DFT (PBEsol) predicts that AlGaP2 [P-4m2, #115] has an average volume per atom of 20.3 Å^3/atom.
GFN1-xTB (tight binding) predicts that SnSi3C2Ge2 [P3m1, #156] has an average volume per atom of 17.2 Å^3/atom.
PET-OMat-S (machine-learned potential) predicts that HfTiCoSi2 [I-4m2, #119] has an average volume per atom of 15.1 Å^3/atom.
DFT (PBE) gives HfTi4N5 [I4/m, #87] (+1% axial strain in the [001] direction) an average volume per atom of 10.1 Å^3/atom.
Measurements on TiS2 (P-3m1) find a volume of 19.14 Å³/atom (diffraction). rev-vdW-DF2 predicts that 1T-TiS2 [P-3m1, #164] has an average volume per atom of 18.7 Å^3/atom.
PBE+rVV10L predicts that 1T-HfSe2 has an average volume per atom of 25.4 Å^3/atom.
Measurements on ZnO (P63mc) find a volume of 11.90 Å³/atom (293 K, diffraction). PBEsol+D3(BJ) predicts that ZnO [P4_2/mnm, #136] has an average volume per atom of 12.1 Å^3/atom.
DFT (PBE) gives PtZn2 [Fm-3m, #225] an average volume per atom of 17.8 Å^3/atom.
DFT (PBE) gives ScGa2AlO6 [Cm, #8] (-0.75% (100) biaxial strain) an average volume per atom of 10.7 Å^3/atom.
CHGNet 0.3.0 (machine-learned potential) predicts that In2GaScN4 [I-4, #82] has an average volume per atom of 14.6 Å^3/atom.
As measured, Ca3PCl3 (Pm-3m) has a volume of 26.22 Å³/atom (diffraction). DFT (PBEsol) gives Ca3PCl3 [Pm-3m] an average volume per atom of 25.4 Å^3/atom.
DFT (PBE) predicts that TiNbN2 [P2/m, #10] has an average volume per atom of 10.2 Å^3/atom.